Computed values

SrMg2PAs [P3m1] / hybrid DFT (HSE06) / volume: 24.0 Å3/atom
ScTi5 [P-62m, hexagonal] / DFT (PBEsol) / volume: 17.6 Å3/atom
TiSnPtS6 [P3m1, trigonal] / optB88-vdW / volume: 20.7 Å3/atom
Cs2MgH4 [I4/mmm] / SevenNet-0 (machine-learned potential) / volume: 20.4 Å3/atom; vs observed: Cs2MgH4 (Pnma): volume 23.59 Å³/atom (diffraction)
TaNbCo4Al6 [I4/mmm], -1% biaxial strain in the (100) plane / BEEF-vdW / volume: 13.2 Å3/atom
ZnAl2SiO6 [R3, rhombohedral] / BLYP / volume: 9.2 Å3/atom
Ba2SbBr [P4/mmm] / SOGGA / volume: 39.2 Å3/atom
ordered HgSe0.8Te0.2 [R3m, rhombohedral], ε_[0001] = -1.2%, uniaxial / DFT (r2SCAN) / volume: 30.6 Å3/atom
Ti4RuPd [P4/mmm, tetragonal] / DFT (PBEsol) / volume: 15.1 Å3/atom
Ta2Nb2GeSi [P4mm, tetragonal] / hybrid DFT (HSE06) / volume: 16.6 Å3/atom
Lu3ScB8 [P6/mmm, hexagonal], (11-20) biaxial strain, ε = +1% / MACE-MPA-0 (machine-learned potential) / volume: 11.0 Å3/atom
Cd6Se2TeS3 [P1, triclinic] / DFT (r2SCAN) / volume: 28.0 Å3/atom
Hg3ZnTe4 [I-42m] / DFT (PBEsol) / volume: 32.7 Å3/atom
NbNiCo4 [F-43m, cubic] / hybrid DFT (HSE06) / volume: 12.3 Å3/atom
NbZn2 [P6/mmm, hexagonal] / AM05+SOC / volume: 15.0 Å3/atom; vs observed: NbZn2 (P63/mmc): volume 15.02 Å³/atom (diffraction)
SrCaLa4In2N2 [I4/mmm, tetragonal], ε_[110] = +3.6%, uniaxial / CHGNet 0.3.0 (machine-learned potential) / volume: 27.5 Å3/atom
MgZn4S3Se2 [R3m, rhombohedral], ε_[1-100] = +3.6%, uniaxial / PET-OMat-S (machine-learned potential) / volume: 22.5 Å3/atom
NbAuAl2 [P4/mmm], -1% biaxial strain in the (100) plane / optB88-vdW / volume: 16.2 Å3/atom
YGaN2 [R3m, rhombohedral] / DFT (r2SCAN) / volume: 14.7 Å3/atom
Be3ZnSe4 [P-43m, cubic] / DFT (r2SCAN) / volume: 18.5 Å3/atom
YPt4Ag [F-43m, cubic] / MS-B86bl / volume: 17.5 Å3/atom
V7Cu [Im-3m, cubic] / DFT (PBEsol) / volume: 12.7 Å3/atom
In2Ga5N4As3 [Cm, monoclinic] / DFT (PBEsol) / volume: 16.6 Å3/atom
Sc2HfIr2 [P-3m1, trigonal], ε_[11-20] = +2.25%, uniaxial / hybrid DFT (HSE06) / volume: 19.8 Å3/atom
wolframite indium tantalate [P2/c, monoclinic], ε_[010] = +1%, uniaxial / r2SCAN+SOC / volume: 12.1 Å3/atom; vs observed: unstrained InTaO4 (P2/c): volume 11.98 Å³/atom (diffraction)
sodium hexafluorohafnate [P-31m, trigonal] / PET-MAD-S 1.6 (machine-learned potential) / volume: 13.6 Å3/atom
YAgS2 [P-421m] / PET-MAD-S 1.6 (machine-learned potential) / volume: 21.9 Å3/atom
MoTa2VC3 [R3m, rhombohedral] / DFT (r2SCAN) / volume: 11.4 Å3/atom
Sr2RhAuN [P4/mmm, tetragonal] / DFT (PBEsol) / volume: 21.2 Å3/atom
ZnCd3SSe2Te [Cm, monoclinic] / DFT (r2SCAN) / volume: 27.7 Å3/atom
V2Ni5Pd [I4/mmm] / r2SCAN+rVV10 / volume: 11.5 Å3/atom
CaLaAgSeTe2 [Cmcm, orthorhombic] / hybrid DFT (HSE06) / volume: 29.5 Å3/atom